Calculated properties

As measured, Al0.25Ga0.75N (alloy, amorphous) has an optical gap of 4.1 eV (film, from transmission cutoff near 300 nm, UV-visible transmission).
Q: What does HSE06@PBE give for a neutral Ga-on-Al antisite in Ga3AlN4 (C2/m) (32-atom cell)?
A: The computed maximum gap around the Fermi energy is 2.008 eV and the computed energy gap between occupied and unoccupied states is 2.008 eV.

Task: estimate the HSE06@PBE result for a neutral O self-interstitial (O(i)) in InAlO3 (R32, No. 155) (calculated in a cell of 40 atoms).
Answer: computed maximum gap around the Fermi energy 4.140 eV and computed energy gap between occupied and unoccupied states 4.140 eV

Task: estimate the HSE06@PBE result for the neutral Se vacancy (V(Se)) (next to 4 Zn) in CdZn5S4Se2 (P3m1, No. 156) (calculated in a cell of 36 atoms).
Answer: computed maximum gap around the Fermi energy 1.870 eV and computed energy gap between occupied and unoccupied states 1.870 eV

Q: What does r2SCAN give for a neutral Hg vacancy in Hg2SiO4 (Fddd) (28-atom cell)?
A: The computed maximum gap around the Fermi energy is 1.641 eV and the computed energy gap between occupied and unoccupied states is 0.044 eV.

Q: What does PBEsol give for a neutral Ga-on-In antisite (Ga(In)) in InGaAl2O6 (R3, No. 146) (calculated in a cell of 40 atoms)?
A: The computed maximum gap around the Fermi energy is 3.167 eV and the computed energy gap between occupied and unoccupied states is 3.167 eV.

Task: estimate the r2SCAN result for CdGeO3 (R-3c, No. 167).
Answer: computed maximum gap around the Fermi energy 1.788 eV and computed energy gap between occupied and unoccupied states 1.788 eV

Task: estimate the r2SCAN result for MgCuP (Pnma, No. 62).
Answer: computed maximum gap around the Fermi energy 0.210 eV and computed energy gap between occupied and unoccupied states 0.210 eV

Task: estimate the SCAN result for N at the O position (N(O)) (next to 1 Ge and 2 Sn) in SnGeO4 (P2/c, No. 13) (substituted fraction x = 1/16).
Answer: computed maximum gap around the Fermi energy 2.161 eV and computed energy gap between occupied and unoccupied states 2.161 eV

Q: What does PBE0@PBE give for Hf2ZrS4Se2 (C2/m, No. 12)?
A: The computed maximum gap around the Fermi energy is 2.063 eV and the computed energy gap between occupied and unoccupied states is 2.063 eV.

Q: What does PBE give for a neutral In-on-Al antisite (In(Al)) (site 2 of 2) in InAl3Sb4 (Pmm2, No. 25) (calculated in a cell of 32 atoms)?
A: The computed maximum gap around the Fermi energy is 0.699 eV and the computed energy gap between occupied and unoccupied states is 0.699 eV.

Q: What does PBE give for Si at the N position (Si(N)) in AlBN2 (P-4m2, No. 115) (substituted fraction x = 1/16)?
A: The computed maximum gap around the Fermi energy is 1.480 eV and the computed energy gap between occupied and unoccupied states is 0.000 eV.

Q: What does HSE06+D3(BJ)-ATM give for TiSi3O8 (P2/m, No. 10)?
A: The computed maximum gap around the Fermi energy is 2.829 eV and the computed energy gap between occupied and unoccupied states is 2.829 eV.

Measurements on undoped Si3N4 (P31c) find an optical gap of 5.6 eV (powder, diffuse reflectance edge).
Q: What does PBEsol give for the neutral Si vacancy (V(Si)) (site 2 of 2) in α-Si3N4 (calculated in a cell of 28 atoms)?
A: The computed maximum gap around the Fermi energy is 3.488 eV and the computed energy gap between occupied and unoccupied states is 0.000 eV.

Experimentally, Zn0.8Mg0.2O (alloy, wurtzite, P63mc) has an optical gap of 3.75 eV (film, 300 K, nominal composition, Mg fraction 0.1725 by EDX, Tauc plot of absorption).
Q: What does HSE06 give for a neutral Mg-on-Zn antisite (Mg(Zn)) in MgZn4O5 (I-4, No. 82) (calculated in a cell of 40 atoms)?
A: The computed maximum gap around the Fermi energy is 3.035 eV and the computed energy gap between occupied and unoccupied states is 3.035 eV.

Task: estimate the rVV10 result for a neutral Se vacancy (site 3 of 3) in Ga4TeSe3 (P3m1) (32-atom cell).
Answer: computed maximum gap around the Fermi energy 0.257 eV and computed energy gap between occupied and unoccupied states 0.257 eV

In experiments on Mg2GeO4 (spinel, Fd-3m), the optical gap is 5.1 eV (film, spectroscopic ellipsometry).
Q: What does r2SCAN give for a neutral Ge vacancy in Mg2GeO4 (Fd-3m) (28-atom cell) (remark: doubtful: the cell, or its vacuum, may be too small for this result)?
A: The computed maximum gap around the Fermi energy is 2.134 eV.

Q: What does r2SCAN give for Mg at the Mn position (Mg(Mn)) (site 2 of 2) in Li2Mn3NbO8 (C2/m, No. 12) (substituted fraction x = 1/6)?
A: The computed maximum gap around the Fermi energy is 1.132 eV and the computed energy gap between occupied and unoccupied states is 0.000 eV.

Experiment gives undoped SiC (24-layer polytype, R3m) a band gap of 2.73 eV (the lowest indirect exciton gap, at an unstated temperature).
Task: estimate the PBEsol result for B at the C position (B(C)) (site 5 of 8) in 24R-SiC (4.17% B substitution).
Answer: computed maximum gap around the Fermi energy 0.972 eV and computed energy gap between occupied and unoccupied states 0.000 eV

Q: What does PBE+D4 give for a neutral K interstitial in K2Ag2SeTe (P4mm) (24-atom cell)?
A: The computed maximum gap around the Fermi energy is 0.669 eV and the computed energy gap between occupied and unoccupied states is 0.000 eV.

Q: What does LDA give for pyrophanite (MnTiO3) (R-3)?
A: The computed maximum gap around the Fermi energy is 1.335 eV and the computed energy gap between occupied and unoccupied states is 1.335 eV.

Task: estimate the RPBE result for a neutral O vacancy in Ba2TiPbO6 (Fm-3m) (30-atom cell).
Answer: computed maximum gap around the Fermi energy 0.978 eV and computed energy gap between occupied and unoccupied states 0.978 eV

Task: estimate the PBE0 result for a neutral Si-on-Ti antisite (Si(Ti)) in TiSiN2O (Cc, No. 9) (calculated in a cell of 40 atoms).
Answer: computed maximum gap around the Fermi energy 4.532 eV and computed energy gap between occupied and unoccupied states 4.532 eV

Task: estimate the HSE06 result for Bi at the S position (Bi(S)) (site 2 of 2) in Mg3S2Se (P3m1, No. 156) (substituted fraction x = 1/8).
Answer: computed maximum gap around the Fermi energy 1.318 eV, computed energy gap between occupied and unoccupied states 0.000 eV, total spin magnetic moment of the cell 1 Bohr magnetons and largest atomic spin magnetic moment 0.384 Bohr magnetons

Task: estimate the HSE06@PBE result for GeSi2O6 (C2).
Answer: computed maximum gap around the Fermi energy 6.819 eV and computed energy gap between occupied and unoccupied states 6.819 eV